r2SCAN+rVV10 predicts that V2Al3 in P4/m has a calculated energy gap of 0.0 eV.

DFT (PBEsol) gives Ga3NP2 (100) in I-4m2 (3.6 Å film) an electron affinity (EA) of 4.1 eV.

r2SCAN meta-GGA predicts that CaGe3O9Sn in C2 has a formation energy from the elements of -2.1 eV per atom.

HSE06 hybrid DFT predicts that PtSSn (100) in Pca21 (12.2 Å film) has a calculated minimum direct energy gap of 0.680 eV.

DFT (PBEsol) gives CaNiSi2 in Cmcm a DOS near E_F (about ±0.4 eV) of 0.333 states/eV per atom.

B3LYP gives NiO4W in P2/c (remark: not the ground state) a calculated largest E_g near the Fermi energy of 3.562 eV, a calculated occupied-unoccupied gap of 3.562 eV and a highest spin moment of any atom of 1.697 Bohr magnetons. In the lab, NiO4W (P2/c) shows an optical gap of 3.0 eV (from a Tauc plot that assumes an indirect gap, at room temperature, by optical absorption, on a platelet of compacted powder) and an ordered moment of 2.25 μB (single crystal, for Ni, single-crystal neutron diffraction).

DFT-LDA gives gamma-CuTi-type AgTi (101) (10.8 Å film) a surface energy σ of 2.2 J/m2.

HSE06 hybrid DFT predicts that Cu5GePt2 (100) in Pbam (13.1 Å film) (remark: doubtful: it includes the strain energy of another functional's geometry) has a surface energy σ of 1.5 J/m2.

r2SCAN meta-GGA gives Hf2Ni4Si4Ti in Immm a unit cell dimension a of 3.817 angstrom, a b-axis length of 6.267 angstrom and a unit cell dimension c of 12.47 angstrom.

r2SCAN meta-GGA predicts that PoTi (10-10) in P63/mmc (12.9 Å film) has a DOS near E_F (about ±0.2 eV) of 0.873 states/eV per atom.

DFT-LDA gives Ge-site Au in ilmenite-type GeO3Zn (1 in 8) (remark: doubtful: it includes the strain energy of another functional's geometry) an energy of substitution of 6.5 eV.

DFT (PBEsol) predicts that the (11-20) surface of BaGaAl in P-6m2 (4.4 Å film) has a surface energy σ of 0.8 J/m2.

HISS gives AlAs2B in R3m a calculated energy gap of 1.6 eV.

DD-r2SCANH predicts that a neutral La vacancy in Li2LaBiSe4 in P2/m (32-atom cell) has a calculated largest E_g near the Fermi energy of 1.832 eV, a calculated occupied-unoccupied gap of 0.000 eV, a total spin magnetic moment of the cell of 1 Bohr magnetons and a highest spin moment of any atom of 0.173 Bohr magnetons.

PET-OMAD-S (machine-learned potential) predicts that Br4Cl2Rb2Te (101) in I4/m (18.3 Å film) (remark: doubtful: the cells may differ in a second way, such as a distortion that only some of them made, so their differences needn't come from the stated change) has a surface energy σ of 0.0 J/m2.

HSE06 hybrid DFT gives Ga4Nb2Ti (101) in I4/mmm (12.6 Å film) (remark: doubtful: it includes the strain energy of another functional's geometry) a surface energy σ of 1.7 J/m2.

DD-r2SCANH predicts that Sr-site Na (8-fold site) in β-O4SiSr2 in P21/c (1 in 8) has a calculated largest E_g near the Fermi energy of 4.205 eV, a calculated occupied-unoccupied gap of 3.381 eV, a total spin magnetic moment of the cell of 1 Bohr magnetons and a highest spin moment of any atom of 0.475 Bohr magnetons.

r2SCAN meta-GGA gives Sb-site Si (10-fold site) in AuKRbSb in Amm2 (1 in 8) a total spin magnetic moment of the cell of 1 Bohr magnetons and a highest spin moment of any atom of 0.199 Bohr magnetons.

MS0 gives a neutral vacant Pd site in AgAu2Cu2Pd2 in C2/m (28-atom cell) a DOS near E_F (about ±0.4 eV) of 0.337 states/eV per atom.

MACE-MPA-0 (machine-learned potential) predicts that Co2Ga5Hf in I4/mmm has a mean atomic volume of 15 Å³ per atom.

HISS gives Co2Sn3 (0001) in P63/mmc (6.3 Å film) (remark: doubtful: the k-mesh, or the interpolation on it, may be too coarse) an electron work function of 4.2 eV.

HSE06 hybrid DFT gives AlAs2Ga3P2 in Fmm2 a calculated energy gap of 1.9 eV.

r2SCAN+SOC gives Al2GaRu3 in Cmmm a formation energy from the elements of -0.6 eV per atom.

N12 predicts that a neutral vacant Si site (site 1 of 2) in AgLa2Si3 in Fmmm (24-atom cell) has a DOS near E_F (about ±0.4 eV) of 0.555 states/eV per atom.